Calculated properties

Compound & Symmetry & Case & Method & Result & lab value \\
\hline
orthorhombic Fe$_2$VAs$_3$O$_{12}$ & Cmm2 & - & PBE+U & lattice constant a 6.380 Å; lattice constant b 6.466 Å; lattice constant c 8.915 Å & - \\
rhombohedral Al$_3$NO$_3$ & R$\bar{3}$m & uniaxial strain ∥ [0001]: -1% & PBEsol & lattice constant a 5.639 Å; lattice constant c 13.86 Å; density 3.731 g/cm³; mean distance to the nearest neighbour 1.849 Å; shortest distance from Al to its first shell of neighbours 1.808 Å; longest distance from Al to its first shell of neighbours 1.967 Å & unstrained Al3NO3 (cubic, Fd-3m): density = 3.78 g/cm³ (calculated from lattice parameter) \\
Ga3AlN4 & P3m1 & - & PBEsol & lattice constant a 3.166 Å; lattice constant c 20.56 Å; density 5.438 g/cm³; mean distance to the nearest neighbour 1.926 Å; shortest distance from Al to its first shell of neighbours 1.895 Å; longest distance from Al to its first shell of neighbours 1.918 Å & - \\
Mn2CoNiGe2 & P-6m2 & -1.5% biaxial strain in the (0001) plane & PBEsol & lattice constant a 3.965 Å; lattice constant c 5.143 Å; density 8.839 g/cm³; mean distance to the nearest neighbour 2.377 Å; shortest distance from Mn to its first shell of neighbours 2.552 Å; longest distance from Mn to its first shell of neighbours 2.630 Å & - \\
cubic Ti$_6$Co$_8$Ni$_8$Ge$_7$ & Fm$\bar{3}$m & - & PBE & lattice constant a 11.36 Å & - \\
tetragonal SrHfCu$_2$Sb$_4$ & P4mm & at 2 GPa & PBE & lattice constant a 4.279 Å; lattice constant c 9.981 Å; density 8.000 g/cm³; mean distance to the nearest neighbour 2.870 Å & - \\
trigonal Ga$_3$ScAl$_2$N$_6$ & P31m & - & PBEsol & lattice constant a 5.583 Å; lattice constant c 5.105 Å; density 4.725 g/cm³; mean distance to the nearest neighbour 1.928 Å; shortest distance from Al to its first shell of neighbours 1.882 Å; longest distance from Al to its first shell of neighbours 1.902 Å & - \\
monoclinic ordered W$_{0.25}$Mo$_{0.75}$S$_2$ & Cm & - & PBE+D3(BJ) & lattice constant a 12.13 Å; lattice constant b 3.153 Å; lattice constant c 10.93 Å; density 5.852 g/cm³; mean distance to the nearest neighbour 2.399 Å; β of the conventional cell 98.64 ° & - \\
rhombohedral ordered Ge$_{0.25}$Si$_{0.75}$ & R3m & - & PBE & lattice constant a 3.919 Å; lattice constant c 19.20 Å; density 3.061 g/cm³; mean distance to the nearest neighbour 2.384 Å & - \\
rhombohedral Pb$_3$AsPO$_8$ & R3m & at 2 GPa & LDA & lattice constant a 5.445 Å; lattice constant c 19.94 Å; density 8.326 g/cm³; mean distance to the nearest neighbour 1.802 Å; shortest distance from O to its first shell of neighbours 1.540 Å; longest distance from O to its first shell of neighbours 1.700 Å & - \\
tetragonal ordered Sn$_{0.2}$Si$_{0.8}$C & I$\bar{4}$ & at 12 GPa & PBEsol & lattice constant a 6.956 Å; lattice constant c 4.416 Å; density 4.525 g/cm³; mean distance to the nearest neighbour 1.881 Å; shortest distance from Si to its first shell of neighbours 1.852 Å; longest distance from Si to its first shell of neighbours 1.882 Å & - \\
Sn2Cu5Te7 & C2 & -2% uniaxial strain along [001] & PBEsol & lattice constant a 13.53 Å; lattice constant b 6.076 Å; lattice constant c 9.331 Å; density 6.323 g/cm³; mean distance to the nearest neighbour 2.566 Å; shortest distance from Cu to its first shell of neighbours 2.524 Å & Sn2Cu5Te7 (C2): a = 13.544, b = 6.044, c = 9.577 Å (powder X-ray diffraction, on the paper's own axes) \\